Ag6F8Pd (P-31m) | DFT-r2SCAN | cell volume per atom: 14.5 Å³/atom
CoTi4Zn3 (P4/mmm) | DFT-r2SCAN | cell volume per atom: 14.9 Å³/atom
LiO14P4Ru2 (P-1) | DFT-r2SCAN | cell volume per atom: 12.0 Å³/atom
HfTi5Fe4 (P4/mmm) | DFT-r2SCAN | cell volume per atom: 14.0 Å³/atom
P6PrSi2 (Cmc21) | DFT-r2SCAN | cell volume per atom: 20.7 Å³/atom
LaSiZn3 (I4mm) | DFT-r2SCAN | cell volume per atom: 18.7 Å³/atom
Mg4Pt5Zr (P4/mmm) | DFT-r2SCAN | cell volume per atom: 16.0 Å³/atom
GeI8K3Na3 (R-3m) | r²SCAN+rVV10 | cell volume per atom: 39.0 Å³/atom
Al4Pu4O11 (Pm) | DFT-r2SCAN | cell volume per atom: 11.1 Å³/atom
HgK2O10Si4 (P-1) | DFT-r2SCAN | cell volume per atom: 15.0 Å³/atom
RbNaCd2Cl6 (C2/c) | r²SCAN+rVV10 | cell volume per atom: 30.6 Å³/atom
Tl2SrHgBr6 (R3) | r²SCAN+rVV10 | cell volume per atom: 34.9 Å³/atom
As2EuIn2 (P63/mmc) | r²SCAN+rVV10 | cell volume per atom: 27.4 Å³/atom [experiment: volume = 27.42 Å³/atom (90 K, diffraction)]
Ag2BaF8Hf (P2/m) | DFT-r2SCAN | cell volume per atom: 16.2 Å³/atom
F9Hg2K3Zn (P-3m1) | DFT-r2SCAN | cell volume per atom: 16.5 Å³/atom
MgMoO12P3Ti (R3c) | r²SCAN+U | cell volume per atom: 12.5 Å³/atom
BaCu2 (P6/mmm) | DFT-r2SCAN | cell volume per atom: 24.5 Å³/atom
Cr4GeSe8 (R-3m) | DFT-r2SCAN | cell volume per atom: 22.0 Å³/atom
AcCe2NpO8 (Pmmm) | DFT-r2SCAN | cell volume per atom: 14.1 Å³/atom
B20 RhGe (P213) | DFT-r2SCAN | cell volume per atom: 14.8 Å³/atom [experiment: RhGe (Pnma): volume = 15.01 Å³/atom (diffraction)]
Ag2SnYb (Fm-3m) | DFT-r2SCAN | cell volume per atom: 21.1 Å³/atom
IrNb2Ti2 (I4/mmm) | DFT-r2SCAN | cell volume per atom: 16.3 Å³/atom
SrCaAu2 (Amm2) | DFT-r2SCAN | cell volume per atom: 27.4 Å³/atom
AgMnPd3 (P21/m) | DFT-r2SCAN | cell volume per atom: 15.4 Å³/atom
KFeCr2O7(O2) (P21/m) | r²SCAN+U | cell volume per atom: 15.1 Å³/atom
C12H7ClFN3 (P-1) | r²SCAN+rVV10 | cell volume per atom: 10.4 Å³/atom [experiment: volume = 11.15 Å³/atom (293 K, diffraction)]
Nd3B2N4 (Immm) | DFT-r2SCAN | cell volume per atom: 13.4 Å³/atom
Ni7O24P6Tl4 (Cm) | r²SCAN+U | cell volume per atom: 12.2 Å³/atom [experiment: volume = 12.13 Å³/atom (diffraction)]
Bi6CaSr (P4/mmm) | r²SCAN+rVV10 | cell volume per atom: 30.9 Å³/atom
CsNaZnTe2 (C2/c) | r²SCAN+rVV10 | cell volume per atom: 35.9 Å³/atom
C2Sb2Ti3V (P3m1) | DFT-r2SCAN | cell volume per atom: 14.5 Å³/atom
MoNbV3 (C2/m) | DFT-r2SCAN | cell volume per atom: 14.8 Å³/atom